DFT results

## SrCaAuAs (F-43m)
BEEF-vdW results
remark: without LO-TO splitting
top zone-centre optical mode: 149 1/cm

## rhombohedral In2PbI6 (R3)
r2SCAN results
average electron effective mass: 0.87 mₑ

## rhombohedral MgBeZn2S4 (R3m)
r2SCAN results
direction-averaged hole mass m_h (harmonic mean): 0.571 mₑ

## tetragonal Rb2SeBr4 (I4/mmm), biaxial ε_∥ = +2%, (110) plane
r2SCAN results
static relative permittivity: 6.7

## tetragonal VW2B2 (P4/mbm)
HSE06 results
density of states within about 0.2 eV of the Fermi energy: 0.303 states/eV per atom

## tetragonal Sc2RuPt (P4/mmm), biaxial ε_∥ = +2%, (100) plane
PBEsol results
frequency of the lowest Γ-point optical mode (negative values denote imaginary frequencies): 119.0 1/cm

## cubic CaYAuAg (F-43m)
PBEsol results
E_form: -0.56 eV/atom

## tetragonal GaSbSe4 (P-42c)
optB88-vdW results
atomic volume: 33.1 Å³ per atom

## tetragonal Ag2NiCu (P4/mmm)
rMS-RPBEl results
atomic volume: 14.1 Å³ per atom

## RbMgSbCl6 (P312)
PBEsol results
E_form: -1.53 eV/atom

## tetragonal Rb2NbSeCl5 (I4mm), under an applied pressure of 6 GPa
PBEsol results
atomic volume: 22.9 Å³ per atom

## tetragonal BaMnGe (P4/nmm)
WC results
density of states within about 0.2 eV of the Fermi energy: 0.807 states/eV per atom
spin polarization near E_F: -40.13 %
largest atomic spin magnetic moment: 2.301 μ_B
measured: ordered moment 3.7 μB (for Mn, by neutron diffraction)

## orthorhombic GaAl2BAs4 (Pmm2)
BEEF-vdW results
direction-averaged hole mass m_h (harmonic mean): 0.164 mₑ

## hexagonal HfPdGa (P-6m2)
HSE06 results
remark: doubtful
Fermi velocity averaged over the Fermi surface: 5.241 10⁵ m/s

## tetragonal MgHg2ZnS4 (I-42m)
r2SCAN results
direction-averaged hole mass m_h (harmonic mean): 0.339 mₑ

## Sc3AlAsS3 (Immm)
r2SCAN results
atomic volume: 18.4 Å³ per atom

## monoclinic NbTiGeSi3 (C2)
r2SCAN results
density of states within about 0.2 eV of the Fermi energy: 0.247 states/eV per atom
ħω_p (directional average): 4.227 eV
orientationally averaged ρλ figure of merit: 21.22 10⁻¹⁶ Ω m²

## orthorhombic Fr3CsBr4F4 (Amm2)
r2SCAN results
remark: without LO-TO splitting
top zone-centre optical mode: 270 1/cm

## tetragonal YRu2P2 (I4/mmm)
r²SCAN+rVV10 results
density of states within about 0.2 eV of the Fermi energy: 0.357 states/eV per atom

## tetragonal MgAuZn2 (I4/mmm)
PBEsol results
bulk modulus B_0: 96 GPa

## monoclinic BAl2N3 (Cc)
PET-MAD-S 1.6 (machine-learned potential) results
atomic volume: 8.7 Å³ per atom

## monoclinic NiBi2 (C2/m)
PET-OMAD-S (machine-learned potential) results
atomic volume: 23.1 Å³ per atom

## monoclinic CsK3Au2Bi2 (Pm)
PBEsol results
atomic volume: 36.5 Å³ per atom

## In3Zn (Pm-3m)
PET-OMAD-S (machine-learned potential) results
polycrystalline longitudinal sound velocity: 2.685 km s⁻¹
speed of sound (shear waves, polycrystal): 1.048 km s⁻¹
θ_D^el: 124.4 K

## monoclinic Ag2HgGeS3Te (Cm), biaxial ε_∥ = +1.5%, (001) plane
SevenNet-0 (machine-learned potential) results
strain energy E_s: 0.992 meV/atom
half-trace of the in-plane stress tensor (compression negative): 0.409 GPa

## orthorhombic SrCaRu4P4 (Cmmm)
PET-OMAD-S (machine-learned potential) results
E_form: -0.96 eV/atom

## cubic Ag3SO4F (P-43m), under an applied pressure of 8 GPa
HSE06 results
calculated minimum direct band gap: 3.818 eV

## Zr3Rh2In3 (P-62m)
r2SCAN results
atomic volume: 20.0 Å³ per atom

## hexagonal RbY2InS4 (P-6m2)
r2SCAN results
frequency of the lowest Γ-point optical mode (negative values denote imaginary frequencies): 35.74 1/cm

## tetragonal ZrW2B2 (I4/mmm)
PBEsol results
remark: without LO-TO splitting
top zone-centre optical mode: 751 1/cm

## monoclinic TiWGe2Si2 (C2)
r2SCAN results
average nearest-neighbor distance at the 14-coordinate W site: 2.878 Å

## SrGaAlS4 (P4/nbm)
r2SCAN results
frequency of the lowest Γ-point optical mode (negative values denote imaginary frequencies): 58.72 1/cm